First-principles data

At the r2SCAN+U level, monoclinic Ac<sub>3</sub>CoO<sub>6</sub> (P2<sub>1</sub>/c, monoclinic) shows a calculated band gap of 1.79 eV.
At the HSE06 hybrid DFT level, hexagonal Sr<sub>3</sub>GaN<sub>3</sub> (P6<sub>3</sub>/m, hexagonal) shows a calculated band gap of 1.43 eV.
At the HSE06 hybrid DFT level, monoclinic Al<sub>10</sub>Ge<sub>2</sub>O<sub>19</sub> (Pm, monoclinic) shows a calculated band gap of 4.34 eV.
At the HSE06 hybrid DFT level, monoclinic Mg<sub>16</sub>Hf<sub>7</sub>TaO<sub>32</sub> (C2/m, monoclinic) shows a calculated band gap of 1.73 eV.
According to HSE06 hybrid DFT, LiWO3 (R3c) has a calculated band gap of 0.00 eV.
According to HSE06 hybrid DFT, rhombohedral BaAl<sub>2</sub>O(BO<sub>3</sub>)<sub>2</sub> (R32, rhombohedral) has a calculated band gap of 6.41 eV. In the lab, it shows an optical gap of 6.19 eV.
According to HSEsol, monoclinic Cs<sub>7</sub>CaPd<sub>4</sub>I<sub>24</sub> (Cm, monoclinic) has a calculated band gap of 0.00 eV.
At the HSE06 hybrid DFT level, tetragonal Zn<sub>4</sub>O<sub>3</sub>S (I-42m, tetragonal) shows a calculated band gap of 2.37 eV.
At the HSE06 hybrid DFT level, cubic GeAs<sub>4</sub>Te<sub>8</sub> (F-43m, cubic) shows a calculated band gap of 0.25 eV.
At the r2SCAN meta-GGA level, HfPtZn2 (F-43m) shows a calculated band gap of 0.00 eV.
According to HSE06 hybrid DFT, monoclinic GdSbBr<sub>6</sub> (C2, monoclinic) has a calculated band gap of 3.74 eV.
According to GGA-PBEsol, orthorhombic V<sub>12</sub>CuGe<sub>3</sub> (Pmmm, orthorhombic) has a calculated band gap of 0.00 eV.
At the HSE06 hybrid DFT level, monoclinic Na<sub>2</sub>AgGdBr<sub>6</sub> (P2<sub>1</sub>/c, monoclinic) shows a calculated band gap of 4.22 eV.
At the HSEsol level, Mg16Te8SeS7 (I-4) shows a calculated band gap of 3.30 eV.
At the r2SCAN+rVV10 level, tetragonal Mg<sub>3</sub>HgTe<sub>4</sub> (I-42m, tetragonal) shows a calculated band gap of 1.89 eV.
At the DD-r2SCANH with spin-orbit coupling level, wolframite-type scandium niobate (P2/c, monoclinic) shows a calculated band gap of 5.79 eV. Measurements on ScNbO4 (P2/c) find a band gap of 4.8 eV (monoclinic wolframite-type, powder, UV-vis diffuse reflectance).